Calculated properties

According to DFT-PBEsol, cobalt dititanate in Cmcm has a shear modulus of 60 GPa and a Young's modulus of 162 GPa.

At the DFT-r2SCAN level, Li8TaO6 in P-1 shows a density of 4.27 g/cm³, an energy above competing phases of 91 meV/atom and a cohesive energy of 4.69 eV/atom.

According to DFT-r2SCAN, the HfVGe (0 0 1) surface in I4/mmm has a surface energy of 2.03 J/m2.

According to r2SCAN0, cubic perovskite BTO (remark: without LO-TO splitting) has a highest zone-center phonon of 490 cm-1. Measurements on BaTiO3 (P4mm) find a highest zone-centre phonon of 515 cm⁻¹ (single crystal, Raman).